Calculations on NiPtF6 [R-3] with r²SCAN+rVV10 yield a largest atomic magnetic moment of 1.69 μB, a magnetization of 0.25 T and a lowest energy among non-FM spin configurations, referenced to FM of 2 meV per magnetic atom. In experiments on it, the saturation moment per atom is 0.136 μB (LiSbF6 type, 4.2 K, magnetization vs 1/H). With r²SCAN, we obtain for Zr6FeTe2 [P-62m, No. 189] (remark: the magnetic order is undecided) a largest atomic magnetic moment of 1.81 μB, a magnetization of 0.08 T and a magnitude of the spin polarization at the Fermi level of 4 %. Calculations on Sn11RuO24 [Pmmm] with r²SCAN yield a largest atomic magnetic moment of 1.18 μB, a magnetization of 0.00 T and a lowest energy among non-FM spin configurations, referenced to FM of -3 meV per magnetic atom. Calculations on Ti4In2C [Pnnm, No. 58] with r²SCAN yield a largest atomic magnetic moment of 0.45 μB, a magnetization of 0.00 T, a magnitude of the spin polarization at the Fermi level of 0.00 % and a lowest energy among non-FM spin configurations, referenced to FM of -10 meV per magnetic atom. With r²SCAN, we obtain for La3Ir2O10 [C2/m, No. 12] a largest atomic magnetic moment of 0.55 μB, a magnetization of 0.00 T and a lowest energy among non-FM spin configurations, referenced to FM of -15.4 meV per magnetic atom. With r²SCAN, we obtain for Fe4Al3Si [P-1] a largest atomic magnetic moment of 2.61 μB, a magnetization of 0.00 T, a magnitude of the spin polarization at the Fermi level of 0.00 % and a lowest energy among non-FM spin configurations, referenced to FM of -36 meV per magnetic atom. Calculations on Sm6NpO12 [R-3, No. 148] with r²SCAN (remark: 4f moments left out; the magnetic order is undecided) yield a largest atomic magnetic moment of 1.03 μB, a magnetization of 0.04 T and a lowest energy among non-FM spin configurations, referenced to FM of 0.0 meV per magnetic atom. With r²SCAN+rVV10, we obtain for Cd11Zn4ZrTe16 [I-42m, No. 121] (remark: the magnetic order is undecided) a largest atomic magnetic moment of 1.03 μB, a magnetization of 0.02 T and a lowest energy among non-FM spin configurations, referenced to FM of 0.0 meV per magnetic atom. With r²SCAN+rVV10, we obtain for Rb2TaNiSe4 [C2/c] (remark: the magnetic order is undecided) a largest atomic magnetic moment of 0.85 μB, a magnetization of 0.05 T and a lowest energy among non-FM spin configurations, referenced to FM of 0.0 meV per magnetic atom. Calculations on Pr2Mn3Cu9Sb7 [P-6, No. 174] with r²SCAN (remark: 4f moments left out; the magnetic order is undecided) yield a largest atomic magnetic moment of 4.19 μB, a magnetization of 0.14 T, a magnitude of the spin polarization at the Fermi level of 16 % and a lowest energy among non-FM spin configurations, referenced to FM of -78 meV per magnetic atom. With r²SCAN, we obtain for FeGa2Se4 [I-4, No. 82] a largest atomic magnetic moment of 3.35 μB, a magnetization of 0.00 T and a lowest energy among non-FM spin configurations, referenced to FM of -5 meV per magnetic atom. With r²SCAN, we obtain for Mn3Co4Ga [Im-3m, No. 229] a largest atomic magnetic moment of 3.01 μB, a magnetization of 1.54 T, a magnitude of the spin polarization at the Fermi level of 74 % and a lowest energy among non-FM spin configurations, referenced to FM of 46 meV per magnetic atom. With r²SCAN, we obtain for SrY7Mo8F48 [R-3, No. 148] (remark: the magnetic order is undecided) a largest atomic magnetic moment of 1.72 μB, a magnetization of 0.00 T, a magnitude of the spin polarization at the Fermi level of 37 % and a lowest energy among non-FM spin configurations, referenced to FM of -1 meV per magnetic atom. Calculations on Sc4Mg [I4/mmm, No. 139] with r²SCAN+rVV10 (remark: the magnetic order is undecided) yield a largest atomic magnetic moment of 0.56 μB, a magnetization of 0.26 T, a magnitude of the spin polarization at the Fermi level of 1 % and a lowest energy among non-FM spin configurations, referenced to FM of 1 meV per magnetic atom. Calculations on Cu2FeO4 [Imma, No. 74] with r²SCAN+U yield a largest atomic magnetic moment of 3.98 μB, a magnetization of 0.00 T and a lowest energy among non-FM spin configurations, referenced to FM of -35 meV per magnetic atom. Calculations on BaPr2CuO5 [P4/mbm, No. 127] with r²SCAN+rVV10 (remark: 4f moments left out; the magnetic order is undecided) yield a largest atomic magnetic moment of 0.61 μB, a magnetization of 0.09 T and a lowest energy among non-FM spin configurations, referenced to FM of 0.0 meV per magnetic atom. With r²SCAN+U, we obtain for Cd2FeSbO6 [R3] a largest atomic magnetic moment of 3.99 μB, a magnetization of 0.00 T and a lowest energy among non-FM spin configurations, referenced to FM of -6 meV per magnetic atom. With r²SCAN, we obtain for Au8CrO4(AsO4)7 [C2, No. 5] (remark: the magnetic order is undecided) a largest atomic magnetic moment of 0.68 μB and a magnetization of 0.02 T. Calculations on kagome FeSn [P6/mmm] with r²SCAN yield a largest atomic magnetic moment of 2.60 μB, a magnetization of 0.76 T, a magnitude of the spin polarization at the Fermi level of 8 % and a lowest energy among non-FM spin configurations, referenced to FM of 13 meV per magnetic atom. As measured, it has an ordered moment of 1.55 μB (for Fe, 4.2 K). With r²SCAN, we obtain for Mn5Ga2Si [I4/mmm, No. 139] (remark: the magnetic order is undecided) a largest atomic magnetic moment of 3.53 μB, a magnetization of 0.76 T, a magnitude of the spin polarization at the Fermi level of 20 % and a lowest energy among non-FM spin configurations, referenced to FM of -59 meV per magnetic atom. Calculations on YCu2O4 [C2/c, No. 15] with r²SCAN+U yield a largest atomic magnetic moment of 0.64 μB, a magnetization of 0.00 T and a lowest energy among non-FM spin configurations, referenced to FM of -2 meV per magnetic atom. Calculations on Gd3InO [Pm-3m] with r²SCAN+rVV10 yield a largest atomic magnetic moment of 7.03 μB, a magnetization of 0.00 T, a magnitude of the spin polarization at the Fermi level of 0.00 % and a lowest energy among non-FM spin configurations, referenced to FM of -20 meV per magnetic atom. With r²SCAN+U, we obtain for FeCrTeO6 [P-421m, No. 113] a largest atomic magnetic moment of 4.01 μB, a magnetization of 0.00 T and a lowest energy among non-FM spin configurations, referenced to FM of -52 meV per magnetic atom. With r²SCAN, we obtain for Gd3CuO6 [P-1, No. 2] a largest atomic magnetic moment of 6.85 μB, a magnetization of 0.00 T and a lowest energy among non-FM spin configurations, referenced to FM of -4 meV per magnetic atom. With r²SCAN, we obtain for MgZr2Cu [P4/mmm, No. 123] a largest atomic magnetic moment of 0.50 μB, a magnetization of 0.00 T, a magnitude of the spin polarization at the Fermi level of 0.00 % and a lowest energy among non-FM spin configurations, referenced to FM of -11 meV per magnetic atom. Calculations on Co8Pt [I4/mmm, No. 139] with r²SCAN+rVV10 yield a largest atomic magnetic moment of 2.00 μB, a magnetization of 1.77 T, a magnitude of the spin polarization at the Fermi level of 62 % and a lowest energy among non-FM spin configurations, referenced to FM of 215 meV per magnetic atom. With r²SCAN, we obtain for orthorhombic YCrO3 a largest atomic magnetic moment of 2.34 μB, a magnetization of 0.00 T and a lowest energy among non-FM spin configurations, referenced to FM of -34 meV per magnetic atom. Measurements on YCrO3 (Pnma) find an ordered moment of 2.96 μB (for Cr, 4.2 K). With r²SCAN+rVV10, we obtain for BaN2 [C2/c] a largest atomic magnetic moment of 0.21 μB, a magnetization of 0.00 T, a magnitude of the spin polarization at the Fermi level of 0.00 % and a lowest energy among non-FM spin configurations, referenced to FM of -24 meV per magnetic atom. Calculations on FeVO4 [C2/m, No. 12] with r²SCAN+U yield a largest atomic magnetic moment of 3.95 μB, a magnetization of 0.00 T and a lowest energy among non-FM spin configurations, referenced to FM of -13 meV per magnetic atom. In the lab, FeVO4 (P-1) shows an ordered moment of 4.51 μB (for Fe, the largest of three sites, along the ellipse's major axis, at 2 K, by neutron diffraction). Calculations on ZrFe3Ge2 [P63/mmc] with r²SCAN yield a largest atomic magnetic moment of 2.82 μB, a magnetization of 0.00 T, a magnitude of the spin polarization at the Fermi level of 0.00 % and a lowest energy among non-FM spin configurations, referenced to FM of -52 meV per magnetic atom. Calculations on FeNi15Sb4 [P4/mmm, No. 123] with r²SCAN (remark: the magnetic order is undecided) yield a largest atomic magnetic moment of 3.24 μB, a magnetization of 0.30 T, a magnitude of the spin polarization at the Fermi level of 7 % and a lowest energy among non-FM spin configurations, referenced to FM of 0.0 meV per magnetic atom. With r²SCAN+U, we obtain for ludwigite-type Ni5SnO4(BO3)2 [Pnma, No. 62] a largest atomic magnetic moment of 1.70 μB, a magnetization of 0.00 T and a lowest energy among non-FM spin configurations, referenced to FM of -16 meV per magnetic atom.